InAlPSb (#156) by GGA-PBE → average volume per atom 27.9 Å³/atom
TaNbTiCN2 (Pm), 1 + 1 superlattice by PET-OMAD-S (machine-learned potential) → average volume per atom 11.1 Å³/atom
Li2BrCl (P-3m1), 3 + 3 superlattice by PET-MAD-S 1.6 (machine-learned potential) → average volume per atom 18.6 Å³/atom
Mg3AsP (P3m1), 1 + 1 superlattice by WC → average volume per atom 20.2 Å³/atom
FeCoPt2Pd2Ni2 (Pmmm), 1 + 1 superlattice by MACE-MPA-0 (machine-learned potential) → average volume per atom 13.6 Å³/atom
Zr4C2SeS (P-3m1), 2 + 2 superlattice by r²SCAN → average volume per atom 16.0 Å³/atom
SnMgSiGeN4 (Cm), 1 + 1 superlattice by PET-OMAD-S (machine-learned potential) → average volume per atom 12.6 Å³/atom
La6LuSc (#25), 2 + 2 superlattice by r²SCAN → average volume per atom 35.0 Å³/atom
HgZnSeTe (#156) by r²SCAN → average volume per atom 28.9 Å³/atom
Ti2AlBi (#51) by GGA-PBE → average volume per atom 19.1 Å³/atom
SrGa2 (strontium digallide) (#141) by PET-OMat-S (machine-learned potential) → average volume per atom 25.9 Å³/atom
MgSn2Br6 (#162) by LDA → average volume per atom 29.4 Å³/atom
MgFeS2O8 (C2/m), 1 + 1 superlattice by GGA-PBE → average volume per atom 11.7 Å³/atom
HfTiV2C2N2 (P4/mmm), 1 + 1 superlattice by GFN1-xTB (tight binding) → average volume per atom 9.4 Å³/atom
YScAlN3 (P2/c), 2 + 2 superlattice by PET-OMAD-S (machine-learned potential) → average volume per atom 11.3 Å³/atom
wurtzite indium monoarsenide by GGA-PBE → average volume per atom 29.6 Å³/atom; vs measured: InAs (F-43m): volume = 27.79 Å³/atom (diffraction)
WN (tungsten mononitride) (#194) by PET-OMat-S (machine-learned potential) → average volume per atom 10.2 Å³/atom; vs measured: WN (P-6m2): volume = 10.23 Å³/atom (diffraction)
NaLiAs2Se4 (#8), 2 + 2 superlattice by PET-OMAD-S (machine-learned potential) → average volume per atom 22.4 Å³/atom
Li2Al3Ag3 (Pmmn), 2 + 2 superlattice by r²SCAN → average volume per atom 15.9 Å³/atom
Pt3PdGe4 (#6) by GGA-PBEsol → average volume per atom 16.1 Å³/atom
orthorhombic calcium dibromide by LDA → average volume per atom 30.3 Å³/atom; vs measured: volume = 32.74 Å³/atom (diffraction)
NaAgIn2Se4 (#7), 2 + 2 superlattice by r²SCAN → average volume per atom 29.2 Å³/atom
TiCrCo2Sb2 (#160) by GGA-PBEsol → average volume per atom 16.1 Å³/atom
NaLiZn3Te4 (#215), 1 + 1 superlattice by PET-OMAD-S (machine-learned potential) → average volume per atom 28.2 Å³/atom